At the MS-PBEl level, VCu2Ge (I4/mmm, No. 139) shows a calculated energy band gap of 0.00 eV.

According to PBEsol, AgInSeS (R3m) has a calculated energy band gap of 0.00 eV.

At the GFN1-xTB (tight binding) level, SiGe (P-4m2) (+1.5% biaxial strain in the (100) plane, other dimensions held) (remark: doubtful: the gap is so narrow that the bands may be crossed or inverted) shows a calculated energy band gap of 0.11 eV. Measurements on Si0.5Ge0.5 (alloy, amorphous) find an optical gap of 1.43 eV (film, hydrogenated a-Si,Ge:H, about 50 at.% Ge, magnetron sputtered, Tauc plot).

At the AM05 level, LaHf (Pm-3m, No. 221) shows a calculated energy band gap of 0.00 eV.

At the r²SCAN level, W2Fe6SiGe3 (I4mm) (+2.4% biaxial strain in the (001) plane) shows a calculated energy band gap of 0.00 eV.

According to WC, LaAu2GeSb (P4/nmm, No. 129) has a calculated energy band gap of 0.00 eV.

According to HSE06, ordered Y2Se0.5Te2.5 (C2/m, No. 12) ((010) plane strained biaxially by +2.4%, remaining dimensions unchanged) has a calculated energy band gap of 0.45 eV.

According to r²SCAN, Ag (Fm-3m) (-1.5% biaxial strain in the (110) plane) has a calculated energy band gap of 0.00 eV. In experiments on unstrained Ag (Fm-3m), the band gap is 0 eV (a metal, no gap).